Simulation summary

At the PBEsol level, Ge<sub>3</sub>MoSi<sub>5</sub>W<sub>3</sub> [P4mm, No. 99] shows a density of states within about 0.4 eV of the Fermi level of 0.168 states/eV per atom.
According to PBEsol, Fe<sub>2</sub>Ni<sub>9</sub>Pt [P4/mmm, No. 123] (+3% biaxial strain in the (001) plane) has a density of states within about 0.4 eV of the Fermi level of 1.052 states/eV per atom, a spin polarisation near the Fermi level of -54.70 %, a largest spin moment on one atom of 2.854 μB, an energy relative to the unstrained cell of 14.70 meV/atom and a mean in-plane stress, positive in tension of 6.850 GPa.
At the vdW-DF-C09 level, Mo<sub>5</sub>N<sub>8</sub>W<sub>3</sub> [P-3m1, No. 164] shows a density of states within about 0.4 eV of the Fermi level of 0.380 states/eV per atom.
At the r2SCAN level, Cl<sub>2</sub>Cu<sub>2</sub>Mg<sub>3</sub>O<sub>4</sub> [I4/mmm, No. 139] (at 12 GPa) shows a density of states within about 0.4 eV of the Fermi level of 0.138 states/eV per atom.
At the PBE level, HfS<sub>4</sub>V [Pc, No. 7] shows a density of states within about 0.4 eV of the Fermi level of 0.292 states/eV per atom, a spin polarisation near the Fermi level of 85.57 % and a largest spin moment on one atom of 1.174 μB.
At the LDA level, CrO<sub>2</sub>Pd [C2/m, No. 12] shows a density of states within about 0.4 eV of the Fermi level of 0.350 states/eV per atom and a largest spin moment on one atom of 1.988 μB. In the lab, CrO2Pd (R-3m) shows an ordered moment of 2.2 μB (for Cr, at 2 K, by neutron diffraction, on a single crystal).
According to vdW-DF-cx, Ge<sub>2</sub>NiPt<sub>3</sub>Si<sub>2</sub> [Pm, No. 6] (-1.2% uniaxial strain along [001]) has a density of states within about 0.4 eV of the Fermi level of 0.282 states/eV per atom.
According to GFN1-xTB (tight binding), C<sub>2</sub>Si<sub>9</sub>Sn [Cm, No. 8] (-2% uniaxial strain along [010]) has a density of states within about 0.4 eV of the Fermi level of 0.147 states/eV per atom, an energy relative to the unstrained cell of 2.942 meV/atom and a uniaxial stress, positive in tension of -2.330 GPa.
According to r2SCAN, V3TaNb2C6 [P-6] has a density of states within about 0.4 eV of the Fermi level of 0.463 states/eV per atom.
At the rSCAN level, HfMo<sub>5</sub>N<sub>6</sub> [P-6m2, No. 187] shows a density of states within about 0.4 eV of the Fermi level of 0.607 states/eV per atom.
At the rSCAN level, ZrHf7Si8 [Pmmm] (at 8 GPa) shows a density of states within about 0.4 eV of the Fermi level of 0.434 states/eV per atom.
At the BLYP level, MoO<sub>8</sub>V<sub>3</sub> [C2/m, No. 12] shows a density of states within about 0.4 eV of the Fermi level of 0.591 states/eV per atom, a spin polarisation near the Fermi level of 59.48 % and a largest spin moment on one atom of 1.344 μB.
According to WC, Ga<sub>5</sub>InNSb<sub>5</sub> [Pmm2, No. 25] has a density of states within about 0.4 eV of the Fermi level of 0.169 states/eV per atom.
At the r2SCAN level, Ir<sub>2</sub>O<sub>7</sub>Sr<sub>3</sub> [C2/m, No. 12] (remark: doubtful) shows a density of states within about 0.4 eV of the Fermi level of 0.513 states/eV per atom.
According to PBE, Al<sub>2</sub>Ge<sub>3</sub>N<sub>8</sub>Zn<sub>3</sub> [Pm, No. 6] has a density of states within about 0.4 eV of the Fermi level of 0.138 states/eV per atom.
According to r2SCAN+D3(BJ), Nb2WMoS8 [P3m1] (+2% biaxial strain in the (0001) plane) (remark: doubtful) has a density of states within about 0.4 eV of the Fermi level of 0.350 states/eV per atom.